TaPCl (Cm)
functional: HSE06+D3(BJ)
calculated VBM–CBM gap: 0.0 eV

C6H3I3 (C2/c)
functional: TASK
calculated VBM–CBM gap: 3.3 eV

As4BeGe2Hg (P1)
functional: DFT-LDA
calculated VBM–CBM gap: 0.0 eV

CsN2Sb (Fd-3m)
functional: evGW0@r2SCAN
calculated VBM–CBM gap: 1.7 eV

CaMn2Rb2Te4 (C2/m), on the lattice of Cs2CaMn2Te4
functional: HSE
calculated VBM–CBM gap: 2.7 eV

Au6ScZn (C2/m), C2/m order
functional: HSE12s
calculated VBM–CBM gap: 0.0 eV

Nb2TaTe8W (P-6m2)
functional: HSE
calculated VBM–CBM gap: 0.0 eV

O6P2PtSr (R-3), on the lattice of SrB2PtO6
functional: HSE
calculated VBM–CBM gap: 2.7 eV

BeMgSe4Zn2 (Aem2)
functional: TASK
calculated VBM–CBM gap: 3.7 eV

Ca4O11Zr4 (Amm2), on the lattice of Sr4Zr4O11
functional: HSE
calculated VBM–CBM gap: 1.1 eV

LaLiTe2 (R-3m)
functional: HSE
calculated VBM–CBM gap: 1.6 eV

Cd4HgSe6Zn (P3m1)
functional: SG4
calculated VBM–CBM gap: 0.2 eV

carbon dioxide-I
functional: HSE06+D3
calculated VBM–CBM gap: 8.6 eV

Fe4IrAl5 (P4/mmm)
functional: GGA-PBEsol
calculated VBM–CBM gap: 0.0 eV

LuSSeTe2Y3 (Pm)
functional: HISS
calculated VBM–CBM gap: 0.0 eV

MnNb4Ru (Amm2)
functional: r2SCAN-L
calculated VBM–CBM gap: 0.0 eV

Al2MgSiZn (I4mm), on the lattice of MgZnGaAl2
functional: GGA-PBEsol
calculated VBM–CBM gap: 0.0 eV

Sn4Si3Ge (P3m1), -0.75% biaxial strain in the (0001) plane
functional: HSE
calculated VBM–CBM gap: 0.8 eV

MoWPt4 (C2/m), +1.6% biaxial strain in the (100) plane
functional: vdW-DF-C09
calculated VBM–CBM gap: 0.0 eV

C6HgN6Ni (Fm-3m), on the lattice of NiZnC6N6
functional: HSE
calculated VBM–CBM gap: 4.3 eV

AsN2U2 (P-3m1)
functional: HSE
calculated VBM–CBM gap: 0.0 eV

Cu3Mg (Pmmn)
functional: r²SCAN
calculated VBM–CBM gap: 0.0 eV

C2Cl16Si6 (P-1)
functional: DD-RSH-CAM
calculated VBM–CBM gap: 7.9 eV

AgHLa2O3 (Immm)
functional: HSE
calculated VBM–CBM gap: 0.0 eV

La4Pd3Rh (P-1), P1 order with 50% unlike pairs
functional: mBEEF
calculated VBM–CBM gap: 0.0 eV

S7SeSn3Ti (R3m), +1% uniaxial strain along [0001]
functional: r²SCAN
calculated VBM–CBM gap: 0.7 eV

BiS2 (C2/m), +0.8% uniaxial strain along [001]
functional: evGW0@r2SCAN
calculated VBM–CBM gap: 1.6 eV
experiment: BiS2 (monoclinic high-pressure phase, C2/m): band gap = 1.1 eV (powder, UV-Vis-NIR spectroscopy)

Al2NiPt (P4/mmm)
functional: r²SCAN
calculated VBM–CBM gap: 0.0 eV

Mg2Pb5S5Se2 (Cm)
functional: GW (G0W0@PBEsol)
calculated VBM–CBM gap: 0.9 eV

Ag2CuNTe4 (I-42m)
functional: r²SCAN
calculated VBM–CBM gap: 0.0 eV

BNi4Y (P6/mmm), -0.5% biaxial strain in the (0001) plane
functional: DFT-LDA
calculated VBM–CBM gap: 0.0 eV
experiment: unstrained BNi4Y (P6/mmm): band gap = 0 eV (a metal, no gap)

CsInSe3 (Cc), on the lattice of CsAlSe3
functional: N12-SX
calculated VBM–CBM gap: 2.6 eV